Task: estimate the HSE06@PBE result for Al2GaIn2P5 (space group Cm).
Answer: calculated E_gap 2.24 eV

Task: estimate the GFN1-xTB (tight binding) result for GeSi5N8 (space group I-4) (under uniaxial strain of -1% in the [110] direction).
Answer: calculated E_gap 3.74 eV

Q: What does PBE give for NaSbSTe (space group Pmm2) (at 2 GPa)?
A: The calculated E_gap is 0.00 eV.

Q: What does PBE0@PBE give for PbCl2 (space group P4_2/mnm)?
A: The calculated E_gap is 4.57 eV.
Experiment gives PbCl2 (Pnma) a band gap of 4.86 eV (probably a direct gap, at an unstated temperature, from optical spectra, on microcrystals embedded in NaCl).

Task: estimate the PBE0 result for cubic CdS (space group F-43m) (at p = 6 GPa).
Answer: calculated E_gap 2.81 eV
Experimentally, CdS (zincblende, F-43m) at ambient pressure has a band gap of 2.4 eV (300 K, direct).

Q: What does LDA give for FeNi (space group P4/nmm) (Cmma starting structure)?
A: The calculated E_gap is 0.00 eV.

Task: estimate the LDA result for Al2NAs (space group R3m) (in the Al2NP lattice).
Answer: calculated E_gap 0.00 eV

Task: estimate the PBE result for Y2O3 (space group Pbcn) (in the In2O3 lattice).
Answer: calculated E_gap 4.48 eV
In experiments on unstrained Y2O3 (cubic, Ia-3), the band gap is 5.6 eV.

Task: estimate the HSE06 result for trigonal Se (space group P3221) (+4.5% shear strain between [1-100] and [0001]).
Answer: calculated E_gap 0.99 eV
Experimentally, unstrained Se (P3121) has a band gap of 1.86 eV.

Q: What does PBEsol give for Zr5C2As3 (space group R-3m)?
A: The calculated E_gap is 0.00 eV.

Task: estimate the GW (G0W0 from PBE) result for GaInSeTe (space group R3m) (+1.5% equibiaxial strain in (0001)) (remark: doubtful: the step to a band edge, which was taken from another method's bands, may not hold here).
Answer: calculated E_gap 0.00 eV

Q: What does PBE0 give for CdPbS2 (space group P3m1)?
A: The calculated E_gap is 2.48 eV.